Formula	Symmetry	Case	Theory	Remark	Result	expt.
CdHg6SeTe2S4	Cm	-	PBEsol	-	transverse speed of sound in a polycrystal 1.373 km/s; elastic Debye temperature 151.7 K	-
CaGaPt<sub>2</sub>Si	Cmme, #67	Zn<sub>Pt</sub> (5-fold site), 1-in-12 replacement	r2SCAN+rVV10	doubtful: it includes the strain energy of another functional's geometry	substitution energy 1.5 eV	-
SrLa2	P-3m1	(10-10) surface, 9.8 Å film	r2SCAN+SOC	doubtful	density of states within about 0.2 eV of the Fermi level 1.438 states/eV per atom	-
Mg2CeSi2	P4/mmm	-	PBEsol+U+SOC	-	density of states within about 0.4 eV of the Fermi level 1.634 states/eV per atom; largest spin moment on one atom 0.402 μB; largest orbital moment on one atom, in size 0.411 μB	-
C<sub>8</sub>NbSi<sub>7</sub>	P-4m2, #115	Al<sub>Si</sub> (site 3 of 3), 1-in-14 replacement	r2SCAN	-	density of states within about 0.4 eV of the Fermi level 0.213 states/eV per atom	-
AlHf<sub>5</sub>Sn<sub>2</sub>	C2/c, #15	Sc<sub>Hf</sub> (15-fold site), 1-in-20 replacement	PET-OMat-S (machine-learned potential)	-	substitution energy -0.2 eV	-
CoGeU (010) surface	Pnma, #62	8.7 Å thick film	BEEF-vdW	-	net magnetic moment 0.5 μB per atom	-
Al<sub>3</sub>Zr<sub>2</sub>	Fdd2, #43	W<sub>Zr</sub>, 1-in-12 replacement	r2SCAN	-	substitution energy 1.5 eV	-
ordered SnGe<sub>0.5</sub>Si<sub>1.5</sub>N<sub>4</sub>	Cm, #8	S<sub>N</sub> (site 1 of 6), 1-in-16 replacement	PBEsol	-	substitution energy 2.2 eV	-
Al<sub>3</sub>BNP<sub>3</sub> (010) surface	Cm, #8	8.7 Å thick film	PET-OMAD-S+D3(BJ) (machine-learned potential)	-	surface energy 1.0 J/m²	-
ordered Si<sub>0.5</sub>Ge<sub>0.5</sub>	P2<sub>1</sub>/m, #11	-	PBEsol	-	lattice constant a 6.786 Å; lattice constant b 3.922 Å; lattice constant c 9.602 Å	-
NbS<sub>3</sub>Se<sub>5</sub>W<sub>3</sub>	Pm, #6	-	rVV10	-	density of states within about 0.4 eV of the Fermi level 0.283 states/eV per atom	-
AgAu<sub>7</sub>In<sub>6</sub>Sn<sub>2</sub>	Pmm2, #25	-	optB88-vdW	-	density of states within about 0.4 eV of the Fermi level 0.333 states/eV per atom	-
MgSSe<sub>2</sub>Zn<sub>2</sub> (100) surface	I-4m2, #119	4.0 Å thick film	HSE03	-	electron affinity 3.1 eV	-
CHfNNb (11-20) surface	P3m1, #156	7.8 Å thick film	r2SCAN+SOC	-	density of states within about 0.2 eV of the Fermi level 0.472 states/eV per atom	-
RaGaAs	P3m1	-	PET-MAD-S 1.6 (machine-learned potential)	-	shear modulus (Hill average) 12.56 GPa; Young's modulus (Hill average) 34.04 GPa; elastic constant C11 52.43 GPa; elastic constant C12 24.85 GPa; elastic constant C13 37.06 GPa; elastic constant C33 52.99 GPa	-
Co<sub>4</sub>Ga<sub>3</sub>V (100) surface	I4/mmm, #139	8.0 Å thick film	r2SCAN	doubtful	density of states within about 0.2 eV of the Fermi level 0.450 states/eV per atom; spin polarisation near the Fermi level -2.06 %; largest spin moment on one atom 1.254 μB	-
ordered Zr<sub>3</sub>In<sub>0.5</sub>Al<sub>0.5</sub>	Pm-3, #200	-	vdW-DF3-opt1	-	density of states within about 0.4 eV of the Fermi level 1.114 states/eV per atom	-
Au2Zn2Al	-	(010) film, about 14 Å thick (on the ordered crystal's own axes), with Pd for the outermost Au	HSE06	-	calculated band gap 0.0 eV	-
FeOPdTe (100) surface	P4/nmm, #129	7.7 Å thick film	r2SCAN	-	density of states within about 0.2 eV of the Fermi level 0.420 states/eV per atom; spin polarisation near the Fermi level -9.32 %; largest spin moment on one atom 3.560 μB	-
Cs<sub>2</sub>K<sub>4</sub>Pd<sub>3</sub>PtRb<sub>2</sub>Te<sub>8</sub>	P1, #1	-	RS-DDH	-	calculated band gap 1.3 eV	-
RhTeCl	C2/m	sheet, 1 layer	HSEsol	-	calculated band gap 2.2 eV	bulk RhTeCl (C2/m): band gap = 0.7 eV (295 K, transmission EELS excitation onset)
IrV<sub>11</sub>	C2/m, #12	neutral Vac<sub>V</sub> (site 1 of 5), 24-atom host supercell	r2SCAN	-	mean outward shift of the defect site's first shell of neighbours -0.097 Å; largest shift of a host atom 0.104 Å	-
FeIr<sub>2</sub>Ti<sub>3</sub>	P4/mmm, #123	-	r2SCAN+rVV10	doubtful: a missing or small moment may come from starting with too little spin, or none	density of states within about 0.4 eV of the Fermi level 0.714 states/eV per atom	-